Computed values

Zr3N4 (Cmmm)
functional: r²SCAN
shear elastic modulus: 133 GPa
Young's modulus: 325 GPa
experiment: Zr3N4 (Pnma): Young's modulus = 171.5 GPa (film, mean of five paired hardness and modulus readings)

HfRe2 (P63/mmc)
functional: r²SCAN
net magnetic moment μ: 0.0 μ_B/atom

Cu3PSe2S2 (Pc)
functional: r²SCAN
B0: 79 GPa

Y5Ge3C (P63/mcm), (0001) surface, another cut
functional: r²SCAN
E_surf: 1.3 J/m²

Na8HfGe4Se12 (P2)
functional: HSE06
calculated band gap in the presence of spin-orbit coupling: 2.29 eV

TaIr4Sb (I4/mmm)
functional: r²SCAN
mean atomic volume: 18 Å^3/atom

MgAlSi10BO24 (P1)
functional: r²SCAN
mean atomic volume: 21 Å^3/atom

AlTi6O3 (P-3m1)
functional: r²SCAN
remark: the magnetic order is undecided
maximum on-site magnetic moment: 0.34 Bohr magnetons
μ_0M_s: 0.00 T
modulus of the electron spin polarization P(EF): 0.00 %
lowest energy among non-FM spin configurations, referenced to FM: -3 meV per magnetic atom

SrLu2Ga2OS6 (P312), (11-22) surface
functional: r²SCAN+rVV10
remark: perhaps lowered by a distortion
E_surf: 0.7 J/m²

Ca7CuZn8O16 (P21)
functional: r²SCANh
calculated density: 5.02 g/cc
formation energy with respect to competing phases: 60 meV/atom

MgV2O6 (Pbcn)
functional: r²SCAN+U
ΔEf: -2.5 eV/atom
experiment: MgV2O6 (C2/m): formation enthalpy = -526.19 kcal/mol (298 K)

KBa2BiI2 (P-3m1)
functional: HSE06
calculated minimum direct energy gap: 1.72 eV
calculated band gap in the presence of spin-orbit coupling: 1.20 eV

KZr2O2N (P63mc), (0001) surface
functional: r²SCAN
remark: may be polar
E_surf: 0.5 J/m²

LiSr2IrO6 (P1)
functional: r²SCAN
remark: the magnetic order is undecided
net magnetic moment μ: 0.2 μ_B/atom

Tl3Sc5O12 (R-3)
functional: r²SCAN
calculated density: 6.57 g/cc
formation energy with respect to competing phases: 53 meV/atom
atomisation energy per atom: 5.66 eV/atom

Mg3Sb2 (P-3m1)
functional: r²SCAN+rVV10
calculated density: 4.05 g/cc
atomisation energy per atom: 2.69 eV/atom
experiment: density = 4.088 g/cm³ (298 K)

Cs2AuTl2In3Ga (Imm2)
functional: r²SCAN+rVV10
mean atomic volume: 32 Å^3/atom

SrAl2C2 (P63/mmc)
functional: r²SCAN
minimum site-exchange energy of two unlike atoms: 5.69 eV

InGa2Hf3Se9 (P-31m)
functional: r²SCAN+rVV10
mean atomic volume: 26 Å^3/atom

Li4Hg29Mn2Se32 (Cmm2), (110) surface
functional: r²SCAN+rVV10
E_surf: 0.3 J/m²

Mg2TeSe (R3m)
functional: HSEsol
calculated minimum direct energy gap: 2.55 eV
calculated band gap in the presence of spin-orbit coupling: 2.26 eV
calculated density: 3.62 g/cc
formation energy with respect to competing phases: 41 meV/atom

Pd6Au3In (R-3m)
functional: r²SCAN
net magnetic moment μ: 0.0 μ_B/atom

RbTbS2 (R-3m)
functional: r²SCAN
shallow-donor binding energy in the hydrogenic effective-mass approximation: 96.7 meV
orbit radius of a donor electron in the hydrogenic model: 6.9 Å
total (electronic + ionic) dielectric constant ε0 for screening of a point charge: 11.2

CrB-type ScSi (Cmcm), (010) surface
functional: r²SCAN
remark: on (010), O next to Sc, H to Sc and Si
r2SCAN activation energy for dissociation of adsorbed H2O: 0.55 eV
transition-state energy ETS for dissociative adsorption of H2O (r²SCAN): -0.26 eV
final-state energy for H2O dissociation onto adjacent sites (r2SCAN): -1.38 eV

Co4Pt20SiP3 (P4/mmm)
functional: r²SCAN
net magnetic moment μ: 0.0 μ_B/atom

RaBa(O2)2 (P4/nmm)
functional: G0W0@r²SCAN
calculated G0W0 band gap: 4.85 eV

CaTi(BO3)2 (R-3)
functional: r²SCAN
net magnetic moment μ: 0.0 μ_B/atom

TbOs2P (P21/c), no spin
functional: r²SCAN
mean atomic volume: 17 Å^3/atom

Cd2TeSe (Pmc21)
functional: HSE06
mean atomic volume: 32 Å^3/atom

Y6Mg3O2N2Se6F2 (P-1), (-212) surface
functional: r²SCAN+rVV10
E_surf: 0.8 J/m²

TaNi2 (I4/mmm)
functional: r²SCAN
ΔEf: -0.3 eV/atom

GeTe2 (P21/c)
functional: r²SCAN+D4
B0: 14 GPa